Simulation summary

* Au2 Sn3 (R-3c, #167): PBEsol density of states within about 0.4 eV of the Fermi level 0.438 states/eV per atom
* hexagonal WO3 (P6/mmm), Mn substituting for W, 11.1% Mn: r²SCAN calculated widest gap near the Fermi level 0.654 eV, calculated gap between filled and empty levels 0.000 eV [experimental value: WO3 (hexagonal, P6/mmm): band gap 2.74 eV (nanostructure, UV-vis diffuse reflectance)]
* In (I4/mmm, #139): HSE06 density of states within about 0.4 eV of the Fermi level 0.378 states/eV per atom
* Cs2Li2HfSe4 (C222), neutral Li-on-Hf antisite, 36-atom cell, from the pure elements: TM (remark: doubtful: it includes the strain energy of another functional's geometry) defect formation energy 5.2 eV